Computed values

| compound | symmetry | case | theory | remark | result | experiment |
|---|---|---|---|---|---|---|
| Cs2AgNbS4 | Fddd, orthorhombic | - | PBEsol | - | volume 31.4 Å³ per atom | volume = 32.21 Å³/atom (diffraction) |
| Ir2AgPt3Ni2Al8 | Amm2, orthorhombic | - | PET-OMat-S (machine-learned potential) | doubtful: it relaxed to a cell whose proportions differ from the given one's by over 8% | transverse speed of sound in a polycrystal 2.163 km/s; elastic Debye temperature 299.8 K | - |
| Sn2Si6C7Ge | R3m, rhombohedral | neutral vacant carbon site (site 6 of 7), 48-atom cell, from the pure elements | SCAN+rVV10 | doubtful: it includes the strain energy of another functional's geometry | defect formation energy 3.69 eV | - |
| WRu5Si4 | P4/mmm, tetragonal | - | HSE06 | - | bulk modulus 306 GPa | - |
| Ga2TeS | P-3m1, trigonal | ultrathin sheet, 4 layers | r2SCAN+D3(BJ) | - | cleavage energy 0.26 J/m² | - |
| In2Al2NP3 | P3m1 | (11-20) surface, 7.7 Å film | PBEsol | - | electron affinity 4.28 eV | - |
| Sr2SO5 | C2, monoclinic | - | PBEsol | - | mean electron mass 1.35 electron masses | - |
| ZrNbV4 | F-43m | - | r2SCAN+rVV10 | - | density of states within about 0.4 eV of the Fermi level 1.575 states/eV per atom | - |
| ScIrSn | P-62m, hexagonal | - | BEEF-vdW | doubtful: it includes the strain energy of another functional's geometry | energy of formation -0.76 eV per atom | - |
| RuPtNi2Al4 | P4mm, tetragonal | neutral vacant platinum site, 32-atom cell | r2SCAN | - | density of states within about 0.4 eV of the Fermi level 0.381 states/eV per atom | - |
| PdAu2Al6(001) slab | Immm, orthorhombic | 19.0 Å film | r2SCAN | - | work function 4.65 eV | - |
| NiFe3Co3 | Fmm2, orthorhombic | - | PBEsol | - | volume 10.9 Å³ per atom | - |
| RaAg2SnS4(010) slab | I222, orthorhombic | 14.5 Å film | SCAN | doubtful: it includes the strain energy of another functional's geometry | surface energy 0.30 J/m² | - |
| NbMnAs(10-10) slab | P-62m, hexagonal | 22.3 Å film | PBEsol | not the ground state; doubtful | work function 4.01 eV | - |
| NbMoWSe6 | Cm, monoclinic | - | r2SCAN+D3(BJ) | - | density of states within about 0.4 eV of the Fermi level 0.359 states/eV per atom; energy of mixing from NbMo2Se6 and NbW2Se6 in the Cm structure -0.845 meV/atom | - |
| LaIrGe | P63/mmc | - | PET-OMAD-S (machine-learned potential) | - | volume 21.9 Å³ per atom | - |
| Sc6RuP2(10-10) slab | P-62m, hexagonal | 18.5 Å film | LDA | doubtful: it includes the strain energy of another functional's geometry | surface energy 1.13 J/m² | - |
| Pd4Pt4Si | Cm | - | PBEsol | - | density of states within about 0.4 eV of the Fermi level 0.953 states/eV per atom | - |
| Ti2NiPtGe2 | P-4m2, tetragonal | - | HSE06 | - | shear modulus (Hill average) 81.27 GPa; Young's modulus (Hill average) 209.9 GPa; energy of mixing from TiPtGe and TiNiGe in the F-43m structure 23.15 meV/atom; Poisson's ratio (Hill average) 0.291; longitudinal speed of sound in a polycrystal 5.690 km/s; transverse speed of sound in a polycrystal 3.088 km/s | - |
| Au3Cu7(100) slab | C2/m, monoclinic | 6.6 Å film | EAM (force field) | - | surface energy 1.64 J/m² | - |
| KLuO2 | P63/mmc, hexagonal | neutral vacant lutetium site, 32-atom cell | r2SCAN | - | net spin moment of the cell 2.96 μB; largest spin moment on one atom 0.475 μB | - |
| AgAlSe2 | P-4m2, tetragonal | lead replacing silver, 1 in 8 | SevenNet-0 (machine-learned potential) | - | substitution energy 0.01 eV | - |
| Co2AlSi(110) slab | Fm-3m, cubic | 7.9 Å film | LDA | - | work function 5.08 eV | - |
| Ca2NCl | P63/mmc, hexagonal | neutral vacant chlorine site, 32-atom cell, from the pure elements | PBEsol | - | defect formation energy 4.54 eV | - |